Simulation summary

orthorhombic CuLiO (Cmcm) / HSE06 hybrid DFT / calculated smallest direct gap 2.681 eV
H2CdGeO4 (Pm), -3% biaxial strain in the (001) plane, other dimensions held / HSE06@PBE / calculated smallest direct gap 3.628 eV
orthorhombic ordered PbZr$_{0.5}$Hf$_{0.5}$O$_3$ (Pmm2), +1% biaxial strain in the (001) plane / r2SCAN meta-GGA / calculated smallest direct gap 2.842 eV
GeBiSbTe4 (R-3m), at 4 GPa / r2SCANh / calculated smallest direct gap 0.381 eV; vs measured: GeBiSbTe4 (trigonal, R-3m) at ambient pressure: band gap = 0.2 eV
tetragonal GeS$_2$ (P4$_2$/nmc) / DFT (PBEsol) / calculated smallest direct gap 1.167 eV
trigonal ordered MgSe$_{0.25}$Te$_{0.75}$ (P3m1) / vdW-DF-cx / calculated smallest direct gap 2.190 eV
rhombohedral Cd$_2$O$_7$Zn$_5$ (R3m) / DFT (PBE) (remark: doubtful: the gap is so narrow that the bands may be crossed or inverted) / calculated smallest direct gap 0.076 eV
B1 INa, -4.5% uniaxial strain along [111], other dimensions held / HSEsol / calculated smallest direct gap 4.622 eV; vs measured: unstrained INa (Fm-3m): band gap = 5.8 eV
Te6O11Br2 (Cmcm) / MS2 / calculated smallest direct gap 2.799 eV
delta-GaSe, -0.5% uniaxial strain along [11-20] / r2SCAN+D3(BJ) / calculated smallest direct gap 1.473 eV; vs measured: GaSe (P63mc): band gap = 2.3 eV (film, 3 layers, 77 K, scanning tunnelling spectroscopy)
trigonal ordered AlSe$_{0.75}$S$_{0.25}$ (P3m1), on the lattice of Ga4Se3S / GW (G0W0 from PBE) / calculated smallest direct gap 2.926 eV
Mg6SiO8 (P63mc) / HSE06 hybrid DFT / calculated smallest direct gap 1.880 eV
orthorhombic Br$_2$F$_2$Sn (Cmmm), -2.4% biaxial strain in the (010) plane / HSE06 hybrid DFT / calculated smallest direct gap 2.710 eV
elpasolite Cl$_6$Cs$_2$LaNa / HSE06@PBE / calculated smallest direct gap 6.697 eV
cubic CsPbF3 (Pm-3m), -1.5% biaxial strain in the (001) plane / DFT (PBE) / calculated smallest direct gap 2.780 eV
orthorhombic B$_3$GaN$_2$P$_2$ (Pmm2) / HSE06@PBE / calculated smallest direct gap 2.223 eV